compound & space group & case & lab value & theory & remark & result \\
\hline
InGa2P3 & Cmc21 & (110) surface, 11.6 Å film & - & PBEsol & - & electron affinity 3.89 eV \\
cotunnite-type ZrO$_2$ & Pnma & - & ZrO2 (baddeleyite, P21/c): formation enthalpy -262.7 kcal/mol & PBEsol & - & formation energy -3.46 eV per atom \\
wurtzite GeC & P63mc & (10-10) surface, 8.4 Å film, hydrogen-capped & - & PBE & - & ionization energy 4.45 eV \\
(010) MoP$_2$ surface & Cmc2$_1$ & 22.3 Å film & - & r²SCAN & - & density of states within about 0.2 eV of the Fermi level 0.195 states/eV per atom \\
Al$_5$P$_4$As & I$\bar{4}$m2 & - & - & PBE0 & - & computed widest gap near the Fermi level 2.847 eV; computed gap between filled and empty levels 2.847 eV \\
NbTi$_3$O$_8$ & C2/m & - & - & MACE-MPA-0 (machine-learned potential) & - & volume 11.2 Å³ per atom \\
SnGeO$_4$ & Pmn2$_1$ & - & - & PBE & - & lattice constant a 3.082 Å; lattice constant b 9.330 Å; lattice constant c 4.631 Å \\
In2O3 & C2/m & (100) surface, 11.6 Å film & In2O3 (Ia-3): electron affinity 4.5 eV & r2SCAN+D3(BJ) & - & electron affinity 5.30 eV \\
HfZrTi$_2$S$_8$ & P2/m & vanadium incorporated on the titanium sublattice (site 1 of 2), 1 in 4 & - & PBE+D3(BJ) & - & net spin moment of the cell 1.011 μB; largest spin moment on one atom 0.957 μB \\
wilkmanite (Ni$_3$Se$_4$) & C2/m & (001)-oriented surface, 15.8 Å film & - & PBEsol & - & work function 5.21 eV \\
BaCd$_2$Sb$_2$ & P$\bar{3}$m1 & neutral point defect V$_\text{Sb}$, 30-atom cell & - & PBEsol & - & density of states within about 0.4 eV of the Fermi level 0.137 states/eV per atom \\
ilmenite-type ZnGeO3 & R-3 & Sb substituting for Ge, 1 in 8 & - & PBE & - & lattice constant a 5.103 Å; lattice constant c 14.18 Å; mean distance from the doped site to its 6 nearest neighbours 2.045 Å; change in volume per atom 3.308 % \\
Hg$_5$Se$_4$Te & I$\bar{4}$m2 & - & - & PBEsol & - & lattice constant a 4.414 Å; lattice constant c 30.90 Å; density 7.981 g/cm³; mean distance to the nearest neighbour 2.682 Å; shortest distance between two atoms 2.667 Å \\
(001) Ba$_2$HfO$_4$ surface & I4/mmm & 20.4 Å film & - & MS2 & - & computed smallest direct gap 3.119 eV \\
GeO$_2$ & P6$_3$22 & - & - & AM05 & - & electron effective mass 0.46 electron masses \\
Si2GeP3 & - & sheet & - & r²SCAN & doubtful: the result may have an error that comes from the set-up or the analysis & electron affinity 3.95 eV \\
TiNiSi2 & P4/mmm & - & - & PBE & - & lattice constant a 3.809 Å; lattice constant c 3.540 Å \\
Sc4O3Se3 & R32 & - & - & SevenNet-l3i5 (machine-learned potential) & - & elastic constant C44 33.83 GPa; highest zone-centre vibration of the computed cell 387.2 cm⁻¹; Poisson's ratio (Hill average) 0.377; longitudinal speed of sound in a polycrystal 5.457 km/s; transverse speed of sound in a polycrystal 2.428 km/s; elastic Debye temperature 314.0 K \\
TaSiC$_2$ & R3m & - & - & PBE & - & volume 12.4 Å³ per atom \\
(001) PdCu$_3$As$_2$ surface & P$\bar{4}$m2 & 11.8 Å film & - & LDA & - & work function 4.94 eV \\
InAlPSb & R3m & (11-20) surface, 10.8 Å film & - & HSE06@PBE & - & computed band gap 1.39 eV \\
(110) In surface & Im$\bar{3}$m & 5.4 Å film & - & PBE & - & mean distance to the nearest neighbour 3.286 Å; distance between the film's outermost nuclei 2.768 Å; shortest distance between two atoms 3.286 Å \\
SnSiO$_4$ & Cmmm & neutral point defect Sn$_\text{Si}$, under +0.8% of biaxial strain in the (001) plane ({001} on the underlying tetragonal axes), 24-atom cell, from the pure elements & - & PBE+D3(BJ) & doubtful: it includes the strain energy of another functional's geometry & formation energy 2.96 eV \\
MgH$_4$ZnO$_4$ & - & 2D sheet & - & HSE06@PBE & - & ionization energy 5.56 eV \\
NiAl7 & C2/m & neutral N interstitial, 32-atom cell, from the pure elements & - & LDA & doubtful: it includes the strain energy of another functional's geometry & formation energy -0.92 eV \\
WSiC2 & P63mc & B substituting for C (4-fold site), 1 in 16 & - & PBE & - & density of states within about 0.4 eV of the Fermi level 0.379 states/eV per atom \\
CdCl$_2$ & R$\bar{3}$m & 2D sheet, 2 layers & bulk CdCl2 (R-3m): band gap 6.4 eV (single crystal, near-normal-incidence reflectance) & PBE+D3(BJ) & - & computed band gap 3.75 eV \\
Ge$_3$C & P3m1 & neutral point defect V$_\text{Ge}$ (site 5 of 6), 32-atom cell & - & PBEsol & - & largest shift of a host atom 0.486 Å \\
InGa$_3$Se$_4$ & P3m1 & neutral point defect V$_\text{In}$, 32-atom cell & - & PBE+D3 & doubtful: the moment doesn't fit the electron count, so bands are partly filled on this k-mesh & net spin moment of the cell 0.778 μB; largest spin moment on one atom 0.236 μB \\
(0001) InGaO$_3$ surface & R$\bar{3}$ & 19.1 Å film & - & PBE & - & electron affinity 4.58 eV \\
PdTa2S3Se3 & Cm & sheet, 2 layers & - & PBE+D3(BJ) & - & cleavage energy 0.55 J/m² \\
TaNbC$_2$ & C2 & - & - & PBEsol & - & density of states within about 0.4 eV of the Fermi level 0.590 states/eV per atom \\